Simulation summary

orthorhombic TbScO3 (terbium scandate) in Pnma
functional: PBE+D3
cell volume per atom: 12 A^3/atom
experiment: volume = 12.39 Å³/atom (diffraction)

SmRh2 in Fd-3m
functional: rev-vdW-DF2
formation enthalpy: -0.7 eV per atom
experiment: formation enthalpy = -196.5 kJ/mol (direct synthesis calorimetry at 1273 K)

rock-salt strontium sulfide in Fm-3m
functional: MS2
a: 6.024 Å
experiment: a = 6.02 Å (cubic)

scheelite strontium tungstate in I4_1/a
functional: rev-vdW-DF2
remark: without LO-TO splitting
highest phonon wavenumber at q = 0 (without LO–TO splitting): 908 cm^-1
experiment: highest zone-centre phonon = 921 cm⁻¹ (room-temperature Raman scattering)

C15 ZrCr2 in Fd-3m
functional: r2SCAN meta-GGA
energy of cohesion: 4.09 eV per atom

alpha-FeP4 in P21/c, on the r2SCAN structure
functional: DD-RSH-CAM
computed E_g: 1.8 eV
experiment: band gap = 0.32 eV (monoclinic, 300 K, thermal gap, twice the resistivity activation energy, resistivity vs temperature)

rhombohedral Cr2(SO4)3 (chromium(III) sulfate) in R-3
functional: MS2
formation enthalpy: -1.6 eV per atom
experiment: formation enthalpy = -695.7 kcal/mol (298 K)

monticellite (calcium magnesium orthosilicate) in Pnma
functional: DFT (PBEsol)
formation enthalpy: -3.0 eV per atom
experiment: formation enthalpy = -2253.1 kJ/mol (monticellite, 298 K)